We ran HSE06 + SOC on As2 Se2 Te1 [R-3m] and found that its undoped Seebeck coefficient at room temperature in the density-of-states scattering model is -828 uV/K, its undoped Seebeck coefficient at 600 K in the density-of-states scattering model is -426 uV/K and its undoped Seebeck coefficient at 900 K in the density-of-states scattering model is -284 uV/K.
We ran r²SCAN on LaNi2B2C [I4/mmm] and found that its phonon cut-off frequency ν_max is 1262 cm⁻¹, its average phonon frequency is 360 cm⁻¹, its first-moment Debye temperature is 691 K, its maximum phonon gap width Δω_max is 406 cm⁻¹, its energy of zero-point lattice vibrations is 66.9 meV atom⁻¹ and its isochoric specific heat capacity (298 K) is 0.399 kJ/(kg K). When it is measured, the Debye temperature is 495 K (calorimetric, specific heat).
We ran r²SCAN on F6 Mg2 Sr1 [P-31m] (300 K) and found that its cutoff frequency for 50% of the phonon heat transport in 100 nm grains is 79 cm⁻¹ and its cutoff frequency for 90% of the phonon heat transport in 100 nm grains is 238 cm⁻¹.
When holes in MgCrO4 [Cmcm] is calculated with r2SCAN + SOC, the thermoelectric power at 600 K and a carrier density of 1e+18 cm⁻³ is 745 uV/K, the thermoelectric power at 600 K and a carrier density of 1e+19 cm⁻³ is 547 uV/K, the thermoelectric power at 600 K and a carrier density of 1e+20 cm⁻³ is 351 uV/K and the thermoelectric power at 600 K and a carrier density of 1e+21 cm⁻³ is 175 uV/K.